First-principles data

Formula & Space group & Case & Method & Volume [Å³/atom] & observed \\
\hline
cubic TiMoCoNi intermetallic & F$\bar{4}$3m & - & RPBE & 13.3 & - \\
tetragonal rubidium gallium copper phosphide RbGaCuP$_2$ & P$\bar{4}$m2 & - & DFT-LDA & 22.9 & - \\
hexagonal SrAgBi intermetallic & P6$_3$/mmc & - & GGA-PBE & 31.0 & volume 29.10 Å³/atom (diffraction) \\
orthorhombic manganese iridium tin silicide Mn$_2$Ir$_2$SnSi & Pmn2$_1$ & biaxial ε$_∥$ = -1%, (001) plane & PET-OMat-S (machine-learned potential) & 15.3 & - \\
rhombohedral magnesium zinc sulfide MgZnS$_2$ & R3m & - & GGA-PBEsol & 20.9 & - \\
AcI3 & P63/m & - & GGA-PBEsol & 40.5 & - \\
cubic perovskite lanthanum aluminium oxide & - & - & GGA-PBEsol & 10.7 & volume 11.08 Å³/atom (diffraction) \\
trigonal Pb3 S1 Se1 Te1 & P3m1 & - & PET-OMat-S (machine-learned potential) & 30.7 & - \\